DFT results

1. GeSc2Te4 (I-4m2): r²SCAN atomic volume 29.2 Å3/atom
2. CdZn3Se3Te (Cm), -3.6% uniaxial strain along [010]: PBEsol atomic volume 24.8 Å3/atom
3. SnSi5 (P3m1): PBEsol atomic volume 22.2 Å3/atom
4. Sc2InAl2N5 (R-3m): r²SCAN atomic volume 10.4 Å3/atom
5. Li2TaNbO6 (C2/m): PBEsol atomic volume 11.9 Å3/atom
6. CrVSe2Te2 (P-6m2), (0001) in-plane biaxial strain of -1.5%: rev-vdW-DF2 atomic volume 21.3 Å3/atom
7. cubic barium metatitanate (Pm-3m), (001) in-plane biaxial strain of +1.6%: PBE atomic volume 13.3 Å3/atom; vs lab value: unstrained BaTiO3 (Pm-3m): volume 13.14 Å³/atom (298 K, diffraction)
8. cubic calcium titanium trioxide (Pm-3m), (001) in-plane biaxial strain of +1%: PBE atomic volume 11.8 Å3/atom; vs lab value: unstrained CaTiO3 (Pnma): volume 11.18 Å³/atom (diffraction)
9. Pb2HfZrO6 (P4/mmm): SevenNet-l3i5 (machine-learned potential) atomic volume 14.6 Å3/atom
10. ordered Si0.5Ge0.5 (Imm2), (001) in-plane biaxial strain of -1.5%: r²SCAN atomic volume 22.2 Å3/atom
11. K2GaBO4 (F-43m), at 5 GPa: PET-OMAD-S (machine-learned potential) atomic volume 13.0 Å3/atom
12. ordered Hf0.25Zr0.75O2 (I-42m), (110) in-plane biaxial strain of +0.8%: PET-OMAD-S (machine-learned potential) atomic volume 11.1 Å3/atom
13. NaLiTa2O6 (Cmmm): PBE atomic volume 11.9 Å3/atom
14. Au4Li (R-3m): PBE atomic volume 17.2 Å3/atom
15. HfSn3O8 (P-4m2): PBE atomic volume 11.9 Å3/atom
16. WMo6C7 (P-6m2), at 6 GPa: PBEsol atomic volume 10.0 Å3/atom
17. WSe3 (P6/mmm): PBE atomic volume 33.0 Å3/atom
18. SbTe (Fm-3m), started as R-3m: PBE+D3(BJ) atomic volume 30.3 Å3/atom
19. Rb2SnF6 (P-3m1): WC atomic volume 17.0 Å3/atom
20. thortveitite-type indium digermanate: r²SCAN+rVV10 atomic volume 12.9 Å3/atom; vs lab value: volume 12.54 Å³/atom (diffraction)
21. wurtzite indium monoantimonide (P63mc): r²SCAN+rVV10 atomic volume 34.8 Å3/atom; vs lab value: InSb (F-43m): volume 33.85 Å³/atom (diffraction)
22. V4MnO10 (C2/m): PBE+U atomic volume 12.2 Å3/atom
23. ordered MoSe1.25Te0.75 (Pm): r²SCAN+D3(BJ)-ATM atomic volume 22.8 Å3/atom
24. Sr2HfSnO6 (P4/m): PBEsol atomic volume 13.4 Å3/atom
25. AlB2N2P (Cm): PBE+D3(BJ) atomic volume 12.6 Å3/atom
26. L12 Fe3Ga (Pm-3m), -1.6% uniaxial strain along [001]: PBE atomic volume 12.2 Å3/atom; vs lab value: unstrained Fe3Ga (Pm-3m): volume 12.67 Å³/atom (diffraction)
27. Ge2Bi2Te5 (Cm), (100) in-plane biaxial strain of -2%: PET-OMat-S (machine-learned potential) atomic volume 33.2 Å3/atom
28. La2PbHfO6 (R-3): r²SCAN+rVV10 atomic volume 15.9 Å3/atom
29. InAl2GaPAs3 (Pm): PET-OMAD-S+D3(BJ) (machine-learned potential) atomic volume 22.7 Å3/atom
30. Mn3Co3Pt2 (P4mm), -2% biaxial strain in the (001) plane: r²SCAN (remark: not the ground state) atomic volume 13.4 Å3/atom
31. Ga2AlN3 (Imm2): PBEsol atomic volume 11.1 Å3/atom
32. In4Ga2As3Sb3 (Amm2): PBE+D4 atomic volume 24.4 Å3/atom